AuZn [P21/m]
functional: HISS
calculated energy band gap: 0.00 eV
experiment: AuZn (CsCl type, Pm-3m): band gap 0 eV (a metal, no gap)

AgAu2Sn [Cmc21]
functional: HISS+SOC
calculated energy band gap: 0.00 eV

HfZn3AlGa2 [C2/m], C2/m configuration, 67% heteroatomic pairs
functional: MS-B86bl
calculated energy band gap: 0.00 eV

RuCoCuAl [P4mm]
functional: vdW-DF
calculated energy band gap: 0.00 eV

Ga4BPAs4 [Imm2]
functional: HSE06
calculated energy band gap: 0.96 eV

Ba2FeTaO6 [P4/mmm]
functional: r²SCAN
remark: not the ground state
calculated energy band gap: 0.00 eV

Fe3N8 [R-3m], UUD spin structure
functional: HSE06
calculated energy band gap: 0.00 eV

Nb3VCrN5 [R3m]
functional: HISS
calculated energy band gap: 0.00 eV

C4H2N4S4 [C2/c]
functional: HSE06+D3
calculated energy band gap: 4.55 eV

Cu2Ga2Sn [P-3m1], with the lattice vectors of Rh2Ga2Sn
functional: HSE12
calculated energy band gap: 0.00 eV

rhombohedral CuScO2
functional: evGW@r²SCAN
calculated energy band gap: 4.23 eV
experiment: optical gap 3.88 eV (3-layer polytype, powder, UV-vis absorption spectra)

C2HgN2O2 [C2/m]
functional: DD-PBE0
calculated energy band gap: 4.85 eV

LaBiS [P4/nmm]
functional: HSE06
calculated energy band gap: 0.00 eV

C10H8As3O6V [C2]
functional: HSE12
calculated energy band gap: 2.79 eV

Cs2KVI6 [Fm-3m]
functional: MS2
calculated energy band gap: 0.00 eV

RbCuWO4 [I-4], biaxially strained by +1.5% in the (001) plane
functional: r²SCAN
calculated energy band gap: 1.82 eV

RuNi2Ga [P4/mmm]
functional: HISS
calculated energy band gap: 0.00 eV

Ag6SbPS6 [R3]
functional: PBE0@PBE
calculated energy band gap: 2.49 eV

ordered BaAu3Si0.5Ge0.5 [P4mm]
functional: PBEsol
calculated energy band gap: 0.00 eV

Mg5SnSTeSe4 [Cm]
functional: HSE06
calculated energy band gap: 1.40 eV

ZrSe3 [P21/m]
functional: LDA
calculated energy band gap: 0.39 eV
experiment: optical gap 1.2 eV (ZrSe3 type, optical absorption)

LaScAl2O6 [P4/mmm], +1.5% shear strain between [100] and [001]
functional: mBJ
calculated energy band gap: 2.69 eV

ordered CoAl0.75Ga0.25 [P4/mmm], at 10 GPa
functional: LDA
calculated energy band gap: 0.00 eV

La3Al15Ge5O37 [Cc]
functional: r²SCAN+D3(BJ)
remark: doubtful: the cell isn't fully relaxed
calculated energy band gap: 2.81 eV

Pt5S8Se2 [P-3m1], at 1.5 GPa
functional: TPSSh
calculated energy band gap: 0.59 eV

Mg2Y3Al [P-3m1], with the lattice vectors of Mg2Y3In
functional: PBEsol
calculated energy band gap: 0.00 eV

Sc2CuAl3 [P3m1], with the lattice vectors of Sc2CuGa3
functional: HSE06
calculated energy band gap: 0.00 eV

C2H10N2OTe3W [P21/c]
functional: GW (G0W0 from r²SCAN)
calculated energy band gap: 2.68 eV

Sr2TaO4 [I4/mmm], -1.5% [100] uniaxial strain
functional: PBEsol
calculated energy band gap: 0.00 eV

ordered Hg0.2Zn0.4Cd0.4S0.2Te0.8 [P1], P1 configuration, 67% heteroatomic pairs
functional: HSE06
calculated energy band gap: 1.44 eV

LaMnSbO6 [P312], at 9 GPa
functional: HSE06
calculated energy band gap: 4.29 eV

LiAgInTaTe4 [P222]
functional: GAM
calculated energy band gap: 0.00 eV